In the lab, MnTe (P63mc) shows an ionisation energy of 5 eV (film, UPS work function plus XPS valence-band maximum). Within r2SCAN+rVV10, a (1 1 0)-oriented surface of zinc blende MnTe is found to have an ionisation energy of 5.81 eV.
A (10-14)-oriented surface of Li4MgTe3 (space group R-3m) was studied in r2SCAN+rVV10, where its ionisation energy equals 4.80 eV.